Simulation summary

When monoclinic CoIr7Sc4 [No. 12] is calculated with PBEsol, the volume is 15.9 Å³/atom.
We ran PBEsol on monoclinic B2CoMnPt2 [No. 8] (+1.2% biaxial strain parallel to (001)) and found that its volume is 10.7 Å³/atom.
When monoclinic CoMnNi2 [No. 12] is calculated with PBE (remark: doubtful), the volume is 11.4 Å³/atom.
We ran PBEsol on Ti2GeSi3 [C2] and found that its volume is 14.3 Å³/atom.
When orthorhombic Co5Fe3 [No. 25] is calculated with PBE, the volume is 11.4 Å³/atom.
We ran PBE on monoclinic ordered Sn0.5Ge0.3Si0.2 [No. 8] and found that its volume is 28.9 Å³/atom.
When Ti2CS [P63/mmc] (at 4 GPa) is calculated with LDA, the volume is 11.6 Å³/atom. Measurements on Ti2CS (P63/mmc) at ambient pressure find a volume of 12.49 Å³/atom (diffraction).
When hexagonal AlGa2P3 [No. 186] is calculated with PET-OMat-S (machine-learned potential), the volume is 20.9 Å³/atom.